Calculated properties

## PbSb2O6-type SrSb2O6 (P-31m), (11-20) surface, 10.7 Å film
HSE06 results
calculated minimum direct band gap: 3.581 eV

## 3C-GaP
LDA results
calculated band gap: 1.5 eV
observed: band gap 2.26 eV (300 K)

## ordered In₀.₈Al₀.₂P₀.₄As₀.₆ (C2)
PET-OMAD-S (machine-learned potential) results
G_VRH: 28.58 GPa
VRH-averaged elastic modulus E: 74.08 GPa
ν_VRH: 0.296
Vickers hardness (empirical model): 4.315 GPa
aggregate compressional wave velocity VP: 4.460 km s⁻¹
speed of sound (shear waves, polycrystal): 2.400 km s⁻¹

## HfZrCN (P4/mmm), neutral Zr monovacancy, 32-atom supercell, elemental reference states
r2SCAN+SOC results
remark: doubtful: it includes the strain energy of another functional's geometry
E_f: 6.1 eV

## B2 RuAl (Pm3̄m), (110) surface, film thickness 10.5 Å
WC results
remark: doubtful: it includes the strain energy of another functional's geometry
E_surf: 2.5 J m-2

## W₂CrMoO₁₂ (Amm2)
PBE+U results
remark: doubtful: it includes the strain energy of another functional's geometry
mixing enthalpy with respect to Pmm2 WMoO₆ and Pmm2 WCrO₆: 9.261 meV atom⁻¹

## double perovskite Cs2AgSbCl6 (Fm-3m)
PET-OMat-S (machine-learned potential) results
E_form: -1.5 eV atom⁻¹

## Mn₄Co₃IrSi₄ (Pm)
r2SCAN+rVV10 results
remark: doubtful: it includes the strain energy of another functional's geometry
E_form: -0.5 eV atom⁻¹

## YNiSi₃ (Cmmm), (100) surface, film thickness 5.8 Å
r2SCAN results
work function φ: 4.4 eV

## Rb₄PCl (Pmn2₁), (100) surface, film thickness 8.0 Å
PBEsol results
mean NN distance: 3.203 Å
extent of the slab's atomic coordinates along the surface normal: 7.737 Å
minimum atomic pair distance r_min: 3.129 Å

## MoO₃-II, 2D sheet, 2-layer slab
HSEsol results
electron affinity χ: 6.4 eV
observed: MoO3 (Pnma): electron affinity 6.4 eV

## ordered BiSbSe₁.₅Te₁.₅ (C2/m), (010) surface, film thickness 8.4 Å
PBEsol results
calculated minimum direct band gap: 0.700 eV

## LaSb₂ (Cmce), (110) surface, film thickness 9.0 Å
PET-OMAD-S (machine-learned potential) results
E_surf: 0.7 J m-2

## HfTi4N5 (R-3m), W substituting for Hf, 1 in 4
SevenNet-0 (machine-learned potential) results
substitution energy E_sub: 3.5 eV

## Ba₂TiSnO₆ (P4mm), Ni dopant on a Sn site, 1 of 4 replaced
PBEsol results
remark: doubtful
substitution energy E_sub: 4.3 eV

## ordered Sc₀.₅Al₀.₅N (P3m1)
B3LYP results
calculated largest eigenvalue gap in the neighborhood of the Fermi level: 4.848 eV
calculated HOMO-LUMO gap: 4.848 eV

## β-WSi₂, (0001) surface, film thickness 11.0 Å
PBE results
remark: doubtful: it includes the strain energy of another functional's geometry
E_surf: 1.9 J m-2

## ordered Sn₀.₅Si₁.₅GeC (P3m1)
r2SCAN results
density of states within about 0.2 eV of the Fermi energy: 0.084 states/eV per atom

## ordered W₀.₅Mo₀.₅Se₂ (P6̄m2)
PBE+D3(BJ) results
unit-cell edge length a: 3.279 Å
lattice constant c: 12.76 Å
D_calc: 8.324 g cm⁻³
mean NN distance: 2.532 Å
mean Se–neighbor distance (3 nearest neighbors): 2.532 Å

## Mg2MnB6 (C2/m), neutral H interstitial, 27-atom cell
PBEsol results
density of states within about 0.4 eV of the Fermi energy: 0.318 states/eV per atom
spin polarization around the Fermi energy: 1.72 %
highest spin moment of any atom: 2.179 μB

## HfNbC₂ (P4/mmm)
LDA results
density of states within about 0.2 eV of the Fermi energy: 0.304 states/eV per atom
average band velocity magnitude at EF: 6.904 10⁵ m/s

## Ta₃Ge₅Si (C2), (001) surface, film thickness 20.1 Å
r2SCAN results
density of states within about 0.2 eV of the Fermi energy: 0.531 states/eV per atom

## fluorite-type SrF₂, neutral F monovacancy, 24-site supercell
HSE06@PBE results
calculated largest eigenvalue gap in the neighborhood of the Fermi level: 7.000 eV
calculated HOMO-LUMO gap: 1.212 eV
total spin magnetic moment of the cell: 1 μB
highest spin moment of any atom: 0.031 μB

## HfTi₂NbN₄ (P1̄), neutral Ti-on-Nb antisite, 32-atom supercell, elemental reference states
PET-OMAD-S (machine-learned potential) results
E_f: -1.4 eV